As3 B2 Ga1 (Cmc21, orthorhombic), (110) surface, slab thickness = 5.4 Å; PET-MAD-S 1.6 (machine-learned potential); surface energy: 0.92 J/m²
rock salt scandium nitride, (110) surface, slab thickness = 16.0 Å; HSE; ionization energy: 3.80 eV
TaFe2 (P63/mmc), Zn substituting for Fe (site 2 of 2), 4.17% Zn; GGA-PBEsol (remark: doubtful); density of states within about 0.4 eV of the Fermi level: 1.238 states/eV per atom; spin polarisation near the Fermi level: 2.55 %; net spin moment of the cell: 8.94 μB; largest spin moment on one atom: 1.005 μB
Ag1 Li4 Na3 S4 (P-43m, cubic); GGA-PBE; bulk modulus: 38 GPa
L12 La3In, (111) surface, slab thickness = 5.9 Å; r²SCAN; work function: 3.11 eV
manganese ditelluride (Pa-3, cubic), (001) surface, slab thickness = 10.1 Å; GGA-PBE; surface energy: 0.33 J/m²
ordered In0.25Ga0.75Sb (Amm2, orthorhombic); PET-OMAD-S (machine-learned potential); bulk modulus: 47 GPa
Ir1 V1, (110)-cut slab, about 8 Å thick, with rhodium in place of the outermost iridium; GGA-PBEsol; mean distance to the nearest neighbour: 2.547 Å; height between the outermost atoms: 5.704 Å; distance from a replaced site to the nearest atom of the rest of the film: 2.634 Å
Bi1 Hf1 Pd1 (I4mm, tetragonal), (110) surface, slab thickness = 11.9 Å; GGA-PBEsol; work function: 4.02 eV
Ag1 Br4 Sb1 (P2/m, monoclinic), V_Ag^{×}, calculated in a cell of 24 atoms; LDA; net spin moment of the cell: 0.998 μB; largest spin moment on one atom: 0.190 μB
Sn2SiGeO8 (Immm); MACE-MPA-0 (machine-learned potential); volume: 10.7 Å³ per atom
ordered GaP0.25As0.75 (R3m, rhombohedral), Sn_Ga (site 4 of 4), -0.5% (0001) biaxial strain ({111} of the parent cubic lattice), 1 out of 16 replaced; GGA-PBE; lattice constant a: 4.001 Å; lattice constant c: 39.98 Å; mean distance from the doped site to its 4 nearest neighbours: 2.601 Å; change in volume per atom: 1.383 %
cesium tin iodide (Pnma, orthorhombic); GGA-PBE; density: 4.440 g/cm³; mean distance to the nearest neighbour: 3.313 Å; lattice constant a: 10.88 Å; lattice constant b: 4.819 Å; lattice constant c: 18.05 Å; mean distance from Sn to its 6 nearest neighbours: 3.244 Å; vs experimental value: a = 10.35, b = 4.763, c = 17.684 Å (300 K, X-ray diffraction, on the paper's own axes)
TaHf5CN5 (P3m1), neutral N vacancy (site 1 of 5), 36-atom cell, from the pure elements; SevenNet-l3i5 (machine-learned potential); formation energy: 2.05 eV
C5 Nb1 Ta3 Ti1 (Imm2, orthorhombic); PET-OMat-S (machine-learned potential); lowest optical phonon at the zone centre (negative if imaginary): 87.95 cm⁻¹
TlSe-type TlInS2 (I4/mcm); GGA-PBEsol; calculated smallest direct gap: 0.651 eV; vs experimental value: TlInS2 (layered, C2/c): smallest direct gap = 2.58 eV (10 K, absorption and reflection spectroscopy)
As1 In3 P1 Sb1 (Imm2, orthorhombic); r2SCAN+rVV10 (remark: doubtful: the gap is so narrow that the bands may be crossed or inverted); calculated band gap: 0.14 eV
zinc-blende GaP (F-43m); PET-MAD-S 1.6+D3(BJ) (machine-learned potential); volume: 19.9 Å³ per atom; vs experimental value: volume = 20.24 Å³/atom (diffraction)
Bi1 Hf1 Zn1 (P4/mmm, tetragonal), (110) surface, slab thickness = 4.6 Å; GGA-PBE (remark: doubtful: the cells may differ in a second way, such as a distortion that only some of them made, so their differences needn't come from the stated change); work function: 4.27 eV
ordered In0.5Ga0.5YN2 (P-42m, tetragonal), V_In^{×}, calculated in a cell of 32 atoms; GGA-PBE; calculated widest gap near the Fermi level: 0.377 eV; calculated gap between filled and empty levels: 0.016 eV
ordered W0.5Mo0.5Si2 (Cmmm, orthorhombic), (100) surface, slab thickness = 9.1 Å; GGA-PBE; density of states within about 0.2 eV of the Fermi level: 0.451 states/eV per atom
KAg3Se2 (C2/m), (100) surface, 15.1 Å film; GGA-PBE; surface energy: 0.41 J/m²
Cd3 Mg1 O6 Zn2 (P3m1, trigonal); GGA-PBE; formation energy: -1.36 eV per atom
wurtzite zinc sulfide, (10-10) surface, slab thickness = 6.6 Å; GGA-PBEsol; surface energy: 0.46 J/m²